Calculated properties

Compound	Symmetry	Case	Method	Remark	Result	experiment
mercury zinc sulfide HgZnS$_{2}$	P6$_{3}$mc	-	TASK	-	conduction-band effective mass 0.16 m_e	-
Sc3AlO6	R3	-	r2SCAN	-	calculated band gap 4.9 eV	-
wurtzite aluminum nitride	P6$_{3}$mc	under uniaxial strain of -2.25% in the [11-20] direction, other dimensions fixed	rev-vdW-DF2	-	ΔE vs. the undeformed cell 6.550 meV/atom; uniaxial stress (tension positive) -8.971 GPa	-
hafnium titanium niobium nitride Hf$_{2}$TiNbN$_{4}$	Pmmm	-	MACE-MPA-0 (machine-learned potential)	-	cell volume per atom 11 Å^3/atom	-
WS$_{2}$ (tungsten disulfide)	R-3m	-	PET-MAD-S 1.6 (machine-learned potential)	doubtful: it includes the strain energy of another functional's geometry	heat of formation -0.7 eV atom⁻¹	WS2 (C7, P63/mmc): formation enthalpy -259.4 kJ/mol, or -0.8962 eV/atom (298.15 K)
Al$_{4}$TeSe$_{2}$S	P3m1	-	SevenNet-l3i5+D3(BJ) (machine-learned potential)	-	c$_{44}$ 4.55 GPa	-
potassium zinc mercury chloride K$_{4}$ZnHgCl$_{8}$	Pm	-	r2SCAN	-	calculated band gap 3.5 eV	-
cadmium nickel oxide CdNiO$_{2}$	Pmmm	-	LAK	-	magnetization M 0.0 Bohr magnetons per atom	-
Si$_{3}$NbC$_{4}$	Cmmm	-	r2SCAN+rVV10	-	density of states within about 0.2 eV of the Fermi energy 0.191 states/eV per atom	-
TaMnB4	P63mc	spins ferromagnetic	PBEsol	-	density of states within about 0.4 eV of the Fermi energy 0.394 states/eV per atom; DOS spin polarization near E$_{F}$ 17.94 %; maximum local spin moment 1.300 μ_B	-
WO3	P4/nmm	-	PET-MAD-S 1.6 (machine-learned potential)	-	cell volume per atom 14 Å^3/atom	volume 13.83 Å³/atom (diffraction)
Sr$_{3}$ZrHfTiO$_{9}$	Amm2	under biaxial strain of +1.5% in the (100) plane, other dimensions fixed	r2SCAN	-	calculated direct band gap 3.262 eV	-
SrLaGaO$_{4}$ (strontium lanthanum gallate)	I4mm	-	r2SCAN	-	calculated band gap 3.8 eV	-
AgCuNiSn	F-43m	-	PET-OMat-S (machine-learned potential)	-	c$_{11}$ 111.5 GPa; c$_{12}$ 112.3 GPa; c$_{44}$ 41.86 GPa	-
InAl$_{2}$NAs$_{2}$	I-4m2	-	PET-OMat-S (machine-learned potential)	-	heat of formation -0.4 eV atom⁻¹	-
Na$_{2}$O (sodium oxide)	Fm-3m	-	GW (G₀W₀@LDA)	-	calculated direct band gap 3.861 eV	-
scandium aluminum nitride Sc$_{4}$AlN$_{5}$	Immm	(001) biaxial strain, ε = +4.5%	MACE-MPA-0 (machine-learned potential)	-	ΔE vs. the undeformed cell 60.75 meV/atom; mean in-plane stress σ$_{∥}$ (positive = tensile) 18.60 GPa	-
infinite-layer CaFeO$_{2}$	P4/mmm	-	PET-OMat-S (machine-learned potential)	-	cell volume per atom 13 Å^3/atom	volume 12.69 Å³/atom (diffraction)
Cd$_{2}$SeTe	P-4m2	-	PBE+D3	-	cell volume per atom 31 Å^3/atom	-
Si3C	P3m1	-	Tersoff (force field)	-	cell volume per atom 15 Å^3/atom	-
Cu2InAlO4	P-3m1	-	MACE-MPA-0 (machine-learned potential)	-	VRH shear modulus G 42.73 GPa; Hill Young's modulus E$_{H}$ 115.5 GPa; c$_{11}$ 172.8 GPa; c$_{12}$ 81.48 GPa; c$_{13}$ 87.91 GPa; c$_{33}$ 378.4 GPa	-
RuPtNi2Ge4	Pm	+1.5% biaxial strain in the (010) plane	LDA	-	density of states within about 0.2 eV of the Fermi energy 0.303 states/eV per atom; mean in-plane stress σ$_{∥}$ (positive = tensile) 3.043 GPa	-
tantalum titanium carbide Ta$_{2}$TiC$_{3}$	P-3m1	-	optB88-vdW	-	calculated band gap 0.0 eV	-
AsGaSe$_{2}$Te	R3m	-	PBE+D3(BJ)	-	density of states within about 0.2 eV of the Fermi energy 0.168 states/eV per atom	-